First-principles data

Compound, Symmetry, Case, experimental value, Theory, Remark, Result
polar orthorhombic (Pca21) HfO2 with Ba on 3.12% of the cation sites and compensating vacancies on 1.56% of the O sites, -, "(001) film at -3% biaxial strain, one quasi-random Hf31BaO63 cell", -, r²SCAN+rVV10, not checked against measurements, lattice constant a 5.095 Å; unit-cell dimension along the b axis 4.869 Å; unit-cell dimension along the c axis 5.175 Å
polar Pca2₁ phase of HfO2 with 3.12 cat.% Ca and compensating vacancies on 1.56% of O sites, -, "(001) film, -1% biaxial strain, one Hf31CaO63 SQS", -, GGA-PBEsol, not checked against measurements, lattice constant a 5.180 Å; unit-cell dimension along the b axis 4.971 Å; unit-cell dimension along the c axis 5.096 Å
"h-BN-like AlN with 16.7% Lu substitution on the cation sublattice, layers constrained to be planar", -, "on a wurtzite-phase (0001) template at +2% epitaxial strain, single quasirandom Al40Lu8N48 supercell", -, r²SCAN+rVV10, not checked against measurements, lattice constant a 3.271 Å; unit-cell dimension along the c axis 4.457 Å
"cubic rocksalt (B1) Al0.75Sc0.25N doped with zirconium on 6.25% of the cation sites, charge-balanced by vacancies on 2.08% of the cation sites", -, "cell and ions relaxed to zero stress, single Al32Sc12Zr3N48 SQS cell", -, GGA-PBEsol, not checked against measurements, lattice constant a 4.216 Å
FeB-type hafnium monosilicide, Pnma, -, "a = 6.889, b = 3.772, c = 5.223 Å (diffraction, on the paper's own axes)", GGA-PBEsol, -, a 6.8264 Å; length of lattice vector b 3.7564 Å; length of lattice vector c 5.2028 Å
wurtzite GaN alloyed with La at 16.7% of the cation sites, -, "(0001) film, +3% biaxial strain, one Ga40La8N48 SQS", -, r²SCAN+rVV10, not checked against measurements, lattice constant a 3.412 Å; unit-cell dimension along the c axis 5.221 Å
rutile TiO2 supercell (8 formula units) containing 1 oxygen vacancy and 2 Al substituting for Ti, -, "lowest-energy config. found, fully strained (101) epi film on MoO2, SG P1, ideal rutile a, b, c axes", -, r²SCAN+rVV10, not checked against measurements, a 4.614 Å; length of lattice vector b 4.849 Å; length of lattice vector c 2.911 Å; V per formula unit 32.49 Å^3; maximum deviation of the cell angles from 90° 2.7 degrees
perovskite polymorph of LaAlO3, -, "(110) film, +2% epitaxial strain, C2/c structure, pseudocubic cell with a ≤ b", -, DFT-LDA, not checked against measurements, a 3.764 Å; length of lattice vector b 3.764 Å; length of lattice vector c 3.823 Å; V per formula unit 54.15 Å^3; mean metal–anion–metal bridging angle between octahedra 167.3 degrees; maximum deviation of the cell angles from 90° 1.8 degrees
polar Pca2₁ phase of HfO2 with 6.25 cat.% Fe and compensating vacancies on 1.56% of O sites, -, "cell and ions relaxed to zero stress, single Hf30Fe2O63 SQS cell", -, GGA-PBEsol, not checked against measurements, lattice constant a 5.220 Å; unit-cell dimension along the b axis 5.010 Å; unit-cell dimension along the c axis 5.046 Å
anion-doped polar o-ZrO2 with 3.12% of the anion sites occupied by N and 1.56% of the O sites vacant as charge compensation, -, "relaxed lattice, Zr32O61N2 simulation cell", -, r²SCAN, not checked against measurements, lattice constant a 5.281 Å; unit-cell dimension along the b axis 5.075 Å; unit-cell dimension along the c axis 5.116 Å
wurtzite GaN alloyed with Sc at 33.3% of the cation sites, -, "(0001) film, +2% biaxial strain, one Ga32Sc16N48 SQS", -, DFT-LDA, not checked against measurements, lattice constant a 3.335 Å; unit-cell dimension along the c axis 5.018 Å
orthorhombic HfNiGe, Pnma, "short axis b, intermediate axis a, long axis c", "a = 6.5, b = 3.81, c = 7.29 Å (quoted from experiment, on the paper's own axes)", r²SCAN, -, a 6.490 Å; length of lattice vector b 3.849 Å; length of lattice vector c 7.269 Å
"wz-AlN:Zn,Zr with 16.7% Zn and 16.7% Zr as percentages of all cation sites", -, "(0001) film, -3% biaxial strain, one Al32Zn8Zr8N48 SQS", -, r²SCAN, not checked against measurements, lattice constant a 3.128 Å; unit-cell dimension along the c axis 5.200 Å
cubic MgAg2Zn, Fm-3m, -, a = 6.452 Å (diffraction), RPBE, -, a 6.589 Å
wurtzite GaN with Y on 33.3% of the cation sites, -, "(0001) film at +3% biaxial strain, one quasi-random Ga32Y16N48 cell", -, DFT-LDA, not checked against measurements, lattice constant a 3.468 Å; unit-cell dimension along the c axis 5.073 Å
polar orthorhombic (Pca21) HfO2 with Gd on 12.5% of the cation sites and compensating vacancies on 3.12% of the O sites, -, "(001) film at +2% biaxial strain, one quasi-random Hf28Gd4O62 cell", -, r²SCAN+rVV10, not checked against measurements, lattice constant a 5.361 Å; unit-cell dimension along the b axis 5.166 Å; unit-cell dimension along the c axis 5.060 Å
"wurtzite ZnO with Mg on 50% of the cation sites, with the dopants filling adjacent basal planes in turn", -, "stress-free, Zn24Mg24O48 cell", -, r²SCAN+rVV10, not checked against measurements, lattice constant a 3.252 Å; unit-cell dimension along the c axis 5.119 Å
w-Zn0.67Mg0.33O containing uncompensated V_O at 6.25% of the O sites, -, "cell and ions relaxed to zero stress, single Zn32Mg16O45 SQS cell", -, r²SCAN+rVV10, not checked against measurements, lattice constant a 3.209 Å; unit-cell dimension along the c axis 5.093 Å
"h-BN-like Al0.75Sc0.25N with 8.33% La substitution on the cation sublattice, layers constrained to be planar", -, "on a wurtzite-phase (0001) template at -1% epitaxial strain, single quasirandom Al32Sc12La4N48 supercell", -, r²SCAN+rVV10, not checked against measurements, lattice constant a 3.259 Å; unit-cell dimension along the c axis 4.795 Å
wurtzite AlN alloyed with Er at 8.33% of the cation sites, -, "cell and ions relaxed to zero stress, single Al44Er4N48 SQS cell", -, HSE, not checked against measurements, lattice constant a 3.165 Å; unit-cell dimension along the c axis 5.014 Å
"Sr2TiO4:La,Al (RP structure, 1 La_Sr and 1 Al_Ti per 4 f.u.)", -, "lowest arrangement found, stress-free, space group Pmm2, the ideal Ruddlesden-Popper cell's axes a ≤ b", -, r²SCAN+rVV10, not checked against measurements, a 3.842 Å; length of lattice vector b 3.842 Å; length of lattice vector c 12.550 Å; V per formula unit 92.63 Å^3; mean metal–anion–metal bridging angle between octahedra 177.0 degrees; maximum deviation of the cell angles from 90° 0.1 degrees
polar orthorhombic (Pca21) ZrO2 with Y on 12.5% of the cation sites and F on 6.25% of the anion sites, -, "stress-free, one quasi-random Zr28Y4O60F4 cell", -, DFT-LDA, not checked against measurements, lattice constant a 5.236 Å; unit-cell dimension along the b axis 5.054 Å; unit-cell dimension along the c axis 5.084 Å
"Al,Ti-codoped polar orthorhombic (Pca2_1) Hf0.5Zr0.5O2 with Al on 12.5% and Ti on 6.25% of the cation sites and compensating vacancies on 3.12% of the O sites", -, "cell and ions relaxed to zero stress, single Hf13Zr13Al4Ti2O62 SQS cell", -, DFT-LDA, not checked against measurements; a more distorted form of the stress-free polar phase is lower, lattice constant a 5.172 Å; unit-cell dimension along the b axis 4.935 Å; unit-cell dimension along the c axis 5.003 Å
layered hexagonal (held flat) GaN with Sc on 25% of the cation sites, -, "clamped to the wurtzite phase's (0001) plane at 0% biaxial strain, one quasi-random Ga36Sc12N48 cell", -, GGA-PBEsol, not checked against measurements, lattice constant a 3.268 Å; unit-cell dimension along the c axis 4.884 Å
tetragonal La2Rh2In, P4/mbm, -, -, r²SCAN, -, a 7.677 Å; length of lattice vector c 3.971 Å
"oxygen-deficient, aluminum-doped HfO2 in the polar Pca21 structure (compensating vacancies on 3.12% of O sites, dopants on 12.5% of cation sites and filling adjacent cation layers one by one along the c axis)", -, "relaxed lattice, Hf28Al4O62 simulation cell", -, HSE, not checked against measurements, lattice constant a 5.249 Å; unit-cell dimension along the b axis 5.004 Å; unit-cell dimension along the c axis 5.032 Å
"wz-Al0.75Sc0.25N:Mg,Hf with 4.17% Mg and 4.17% Hf as percentages of all cation sites", -, "cell and ions relaxed to zero stress, single Al32Sc12Hf2Mg2N48 SQS cell", -, GGA-PBEsol, not checked against measurements, lattice constant a 3.261 Å; unit-cell dimension along the c axis 4.990 Å
anatase TiO2 with 1 Zr for Ti in 8 formula units, -, "(001) film at -2% biaxial strain, space group P2, the ideal anatase cell's axes a ≤ b", -, GGA-PBEsol, not checked against measurements; its symmetry isn't settled, a 3.720 Å; length of lattice vector b 3.720 Å; length of lattice vector c 10.031 Å; V per formula unit 34.70 Å^3; maximum deviation of the cell angles from 90° 0.1 degrees
"h-BN-like AlN with 4.17% Cr substitution on the cation sublattice, layers constrained to be planar", -, "cell and ions relaxed to zero stress, single Al46Cr2N48 SQS cell", -, r²SCAN+rVV10, not checked against measurements, lattice constant a 3.299 Å; unit-cell dimension along the c axis 4.128 Å
rutile TiO2 with 1 Ti replaced by In and 1 O by F in a supercell of 8 formula units, -, "lowest-energy configuration found, relaxed to zero stress, space group Cm, parent rutile axes with a ≤ b", -, r²SCAN+rVV10, not checked against measurements, a 4.635 Å; length of lattice vector b 4.635 Å; length of lattice vector c 3.003 Å; V per formula unit 32.25 Å^3; maximum deviation of the cell angles from 90° 1.4 degrees
polar Pca2₁ phase of HfO2 with 6.25 cat.% Al and compensating vacancies on 1.56% of O sites, -, "(001) film, +1% biaxial strain, one Hf30Al2O63 SQS", -, GGA-PBEsol, not checked against measurements, lattice constant a 5.271 Å; unit-cell dimension along the b axis 5.048 Å; unit-cell dimension along the c axis 5.003 Å
anatase cell of 16 TiO2 units in which calcium replaces 1 of the titanium atoms and fluorine replaces 2 of the oxygen atoms, -, "most stable configuration found, cell and ions fully relaxed, P-4m2 symmetry, ideal anatase axes (a ≤ b)", -, DFT-LDA, not checked against measurements, a 3.749 Å; length of lattice vector b 3.749 Å; length of lattice vector c 9.786 Å; V per formula unit 34.38 Å^3